compound	space group	system	theory	remark	computed smallest direct gap [eV]	experiment
ScBi3Se6	P21/m	(010) slab, slab thickness = 6.0 Å	HISS+SOC	-	1.341	-
ZnInNO	Pca21	(100) slab, slab thickness = 5.9 Å	DFT-HSE06	-	1.749	-
ZrMoSe4	Cm	2D form, 1 layer thick	HSE03	-	0.702	-
UPb2TeO8	P21/c	-	HISS	-	4.522	-
LaHBr2	P63/mmc	2D form, 3 layers thick	HSEsol	-	4.958	-
MgHg3SeTe3	R3m	(11-20) slab, slab thickness = 11.3 Å	DFT-r2SCAN	-	0.927	-
TiSiO4	Cmmm	(010) surface, 12.6 Å film	DFT-r2SCAN	-	1.476	-
ordered Cd0.75Zn0.25Te	Pmc21	(010) slab, slab thickness = 15.6 Å	DFT-HSE06	-	1.968	-
magnesium orthovanadate	R-3m	(0001) slab, slab thickness = 4.6 Å	DFT-HSE06	-	1.584	bulk Mg3V2O8 (Cmce): optical gap 3.85 eV (fundamental absorption boundary, optical absorption)
W2S3Te	C2/m	sheet, 1 layer	r2SCAN+SOC	-	1.430	-
YBiV2O8	I-4m2	(100) slab, slab thickness = 7.2 Å	SOGGA	-	3.450	bulk Bi0.5Y0.5VO4 (alloy, I41/amd): band gap 2.7 eV (diffuse reflectance onset)
CaMg2S3	P-3m1	(11-20) slab, slab thickness = 9.4 Å	DFT-HSE06	-	2.836	-
MgB2C2	Pnnm	-	DFT-HSE06	-	2.604	-
CdInAsS	R3m	(11-20) surface, 8.5 Å film	DFT-HSE06	-	2.022	-
cubic barium calcium tungstate	-	(110) slab, slab thickness = 11.8 Å	DFT-HSE06	-	3.973	bulk Ba2CaWO6 (I4/m): optical gap 3.6 eV (at room temperature, from the onset of optical absorption)
strontium peroxide	Cmcm	(100) slab, slab thickness = 12.9 Å	r2SCAN+D3(BJ)	-	2.983	-
Hg2SnSiAs4	I-4	(100) surface, 15.0 Å film	DFT-HSE06	-	1.063	-
LaAgPb	P63mc	(11-20) slab, slab thickness = 4.9 Å	DFT-r2SCAN	-	0.544	-
CdGeN2	Pna21	(010) surface, 13.7 Å film	HSEsol+SOC	-	2.208	-
CdHg2S3	Cmc21	(100) slab, slab thickness = 18.6 Å	HISS+SOC	-	1.960	-
Zn2WO4	C2/c	-	HISS	-	2.165	-
YPdAs	P63mc	(11-20) slab, slab thickness = 6.4 Å	DFT-HSE06	-	0.521	-
R-niobium pentoxide	C2/m	(010) slab, slab thickness = 7.6 Å	DFT-HSE06	-	4.519	bulk Nb2O5 (orthorhombic T-phase, Pbam): band gap 3.42 eV (powder, UV-vis spectroscopy)
SrAuBi	P63mc	(11-20) slab, slab thickness = 9.6 Å	DFT-r2SCAN	doubtful: the gap is so narrow that the bands may be crossed or inverted	0.041	-